With HISS+SOC, we obtain for Sn3Si5GeC3 in No. 8 a calculated smallest direct gap of 0.680 eV.

Calculations on MoHfSe2Te2 in No. 164 (same cell size and shape as HfZrSe2Te2) with rVV10 yield a lowest optical phonon at the zone centre (negative if imaginary) of 18.94 cm⁻¹.

Calculations on Mg6IrRh2 in P-3m1 with r2SCAN yield a lattice constant a of 4.491 Å, a lattice constant c of 8.505 Å, a density of 6.078 g/cm³ and a mean distance to the nearest neighbour of 2.646 Å.

Calculations on Zr3SeTe5 in P3m1 with rVV10 yield a calculated band gap of 0.00 eV.

With optB88-vdW, we obtain for PbNa2GeBr6 in No. 146 (at a pressure of 3 GPa) a calculated smallest direct gap of 2.568 eV.

Calculations on Ba2OPo in No. 129 with AM05 yield a hole mass (harmonic mean over directions) of 0.571 m_e.

With HSE06, we obtain for CrRb2Br4 in No. 139 (remark: doubtful) a calculated band gap of 0.67 eV.

With PBEsol, we obtain for ordered Si2.5Ge1.5C in No. 160 (at a pressure of 4 GPa) a volume of 15.7 Å³ per atom.

With r2SCAN+SOC, we obtain for Ba2N2F in No. 15 (remark: doubtful: it includes the strain energy of another functional's geometry) a formation energy of -1.71 eV per atom.

Calculations on W4Si3Ge5 in Imm2 (at 5 GPa) with PBEsol (remark: without LO-TO splitting) yield a highest zone-center phonon frequency of 376 cm⁻¹.

Experiment gives VSi2 (P6222) a volume of 12.82 Å³/atom (diffraction). With r2SCAN, we obtain for hexagonal VSi2 a volume of 12.5 Å³ per atom.

With PBEsol, we obtain for Na6O2S in No. 162 a bulk modulus of 28 GPa.

With PBEsol, we obtain for Tl2YLuTe3S in No. 6 a calculated band gap of 0.72 eV.

With r2SCANh, we obtain for CdKAs in No. 129 a calculated band gap of 1.08 eV.

With r2SCAN, we obtain for CdBeSi2P4 in No. 82 a mean electron effective mass of 0.34 electron masses.

Calculations on In2Rh in No. 140 with PET-MAD-S 1.6 (machine-learned potential) (remark: doubtful) yield an elastic constant C44 of 27.91 GPa, a Poisson's ratio (Hill average) of 0.328, a longitudinal speed of sound in a polycrystal of 4.253 km/s, a transverse speed of sound in a polycrystal of 2.153 km/s and an elastic Debye temperature of 260.1 K.

With SevenNet-l3i5+D3(BJ) (machine-learned potential), we obtain for Sr2Ca4TeSe5 in C2 (+1.12% shear strain between [100] and [010]) an energy relative to the unstrained cell of 0.271 meV/atom and a shear stress of 0.278 GPa.

Calculations on Cs2KRuH6 in Fm-3m with r2SCAN+rVV10 (remark: doubtful: the result may have an error that comes from the set-up or the analysis) yield a largest spin moment on one atom of 0.637 μB.

Calculations on InGa2Al3N6 in P3m1 with r2SCAN yield a static dielectric constant of 9.4.

With HISS, we obtain for Pd3K2Se4 in No. 69 a volume of 26.4 Å³ per atom.

Calculations on AlGaIn2AsSb3 in No. 8 with PET-OMAD-S+D3(BJ) (machine-learned potential) yield a formation energy of -0.06 eV per atom.

Calculations on KGaH2 in Cmcm with TM yield a volume of 17.3 Å³ per atom.

With r2SCAN, we obtain for HgMgLi2F6 in No. 146 ([0001] axis strained uniaxially by +3%) a volume of 11.3 Å³ per atom.

With r2SCAN, we obtain for NbTa2C3 in No. 38 a lattice constant a of 2.864 Å, a lattice constant b of 3.049 Å, a lattice constant c of 15.85 Å, a density of 11.78 g/cm³, a mean distance to the nearest neighbour of 2.260 Å and a mean distance from C to its 6 nearest neighbours of 2.270 Å.

With PBEsol, we obtain for Mo2BGa in No. 194 a resistivity at 300 K of 20.0 μΩ cm.

Calculations on GeSi7 in P-4m2 (+4.5% biaxial strain in the (001) plane) with HSE06 yield a calculated band gap of 0.34 eV.

Calculations on PdTaGe in No. 186 with PBEsol yield an elastic constant C33 of 230.9 GPa, an elastic constant C44 of 55.62 GPa, a Drude plasma energy (mean over directions) of 2.812 eV, a Drude plasma energy (in the basal plane) of 2.379 eV, a Drude plasma energy (along c) of 3.522 eV and a resistivity times mean free path, ρλ (mean over directions) of 18.81 10⁻¹⁶ Ω m².

With HSE06, we obtain for Cd2PCl2 in C2/m a calculated band gap of 2.80 eV.

With r2SCAN, we obtain for La6SbPSe4 in No. 12 (remark: without LO-TO splitting) a highest zone-center phonon frequency of 237 cm⁻¹.

With r2SCAN, we obtain for rhombohedral AlF3 a highest zone-centre vibration of the computed cell of 700.3 cm⁻¹.

With B1WC, we obtain for Al3PAs2 in P3m1 (on the lattice of Al3PSb2) a calculated smallest direct gap of 1.891 eV.

Calculations on Al2ZnNiIr2Nb3 in No. 38 with PBEsol yield a volume of 14.9 Å³ per atom.